Simulation summary

Hf₂Si₂SeS (No. 99), ε_[001] = +1%, uniaxial / rev-vdW-DF2 / calculated band gap E_g 0.00 eV
GaAlN₂ (No. 26), ε_[010] = -1%, uniaxial / DFT-HSE06 / calculated band gap E_g 4.43 eV
InScN₂ (No. 8) / DFT-r2SCAN / calculated band gap E_g 1.88 eV
CaPbSn₂O₆ (No. 123) / HSE06@PBE / calculated band gap E_g 3.41 eV
GeTiO4 (Cmmm) / HSE03 / calculated band gap E_g 2.53 eV
InGaAlN3 (Cm), +3% biaxial strain in the (001) plane, other dimensions held / HSE06@PBE / calculated band gap E_g 2.05 eV
RuO₄ (ruthenium tetraoxide) (No. 15), 4 GPa / HSE06@PBE / calculated band gap E_g 3.43 eV
ZnGeN2 (P-6m2), on the lattice of ZnSiN2 / DFT (LDA) / calculated band gap E_g 0.00 eV [lab value: unstrained ZnGeN2 (Pna21): band gap 3.4 eV (direct)]
NiAg₂Al₃ (No. 123), (001) plane strained biaxially by +1.5%, remaining dimensions unchanged / DFT-PBE / calculated band gap E_g 0.00 eV
full-Heusler Co₂FeGe / DFT-r2SCAN / calculated band gap E_g 0.00 eV
tetragonal strontium tin oxide (No. 140) / PBE+D3(BJ) / calculated band gap E_g 1.54 eV [lab value: SrSnO3 (Pnma): band gap 3.9 eV (powder, 295 K, UV-Vis-NIR reflectance)]
Si₂COS (No. 9), ε_[010] = -2.4%, uniaxial / PBE0@PBE / calculated band gap E_g 4.45 eV
Ta₂Mo₄CN₅ (No. 156) / DFT-PBE / calculated band gap E_g 0.00 eV
Zn3S2Se (P3m1) / DFT (LDA) / calculated band gap E_g 1.56 eV
WSSe (No. 160) / DFT-r2SCAN / calculated band gap E_g 0.94 eV [lab value: WSSe (R3m): optical gap 1.84 eV (film, 1 layer, photoluminescence band centre)]
chalcopyrite magnesium silicon nitride / HSE06@PBE / calculated band gap E_g 4.76 eV [lab value: MgSiN2 (wurtzite-type superstructure, orthorhombic, Pna21): band gap 5.6 eV (powder, X-ray absorption and emission spectroscopy)]
Zr3TaTi4Si8 (Pmm2) / DFT-PBE / calculated band gap E_g 0.00 eV
Cs₂NaLaCl₆ (cesium sodium lanthanum chloride) (No. 139) / DFT-r2SCAN / calculated band gap E_g 5.40 eV
Na₃LiS₄ (No. 187) / DFT-PBE / calculated band gap E_g 1.09 eV
ScHf₂TaO₈ (No. 82), (001) in-plane biaxial strain of +1% / DFT-HSE06 / calculated band gap E_g 5.25 eV
In2TeSe (Cm), -3.6% biaxial strain in the (001) plane, other dimensions held / PBE+D3(BJ) / calculated band gap E_g 0.68 eV
InGaS2 (P63mc), on the lattice of InGaSe2 / r2SCAN+rVV10 / calculated band gap E_g 0.97 eV
normal spinel Mg2SnO4 (Fd-3m), at 2.5 GPa / HSE03 / calculated band gap E_g 3.52 eV
InGaAs₂ (No. 156) / PBE0 / calculated band gap E_g 1.03 eV [lab value: Ga0.5In0.5As (alloy, F-43m): band gap 0.72 eV (polycrystal, 300 K, direct, n = 5e16 to 2.5e18 cm-3, photoconductivity)]
aktashite (Cu₆Hg₃As₄S₁₂), ε_[0001] = -3%, uniaxial / DFT-PBE / calculated band gap E_g 0.44 eV
W3Ag (Cmmm), at 3 GPa / DFT-PBEsol / calculated band gap E_g 0.00 eV
NbSiC₂ (No. 156), ε_[0001] = +1.2%, uniaxial / DFT-r2SCAN / calculated band gap E_g 0.00 eV
Pb₂ZrNbO₆ (No. 160) / AM05 / calculated band gap E_g 0.00 eV
L10 PtPd, (001) in-plane biaxial strain of -1.5% / revTPSS / calculated band gap E_g 0.00 eV
cubic perovskite lanthanum aluminium oxide, ε_[110] = -3%, uniaxial / HSE06@PBE / calculated band gap E_g 4.81 eV [lab value: unstrained LaAlO3 (amorphous): band gap 5.6 eV]
SrPbTi₂O₆ (No. 123), with the lattice vectors of SrPbSn₂O₆ / DFT-r2SCAN / calculated band gap E_g 1.91 eV [lab value: Pb0.5Sr0.5TiO3 (alloy): optical gap 3.55 eV (film)]
Ga2InN3 (P-3m1) / DFT-PBEsol / calculated band gap E_g 0.16 eV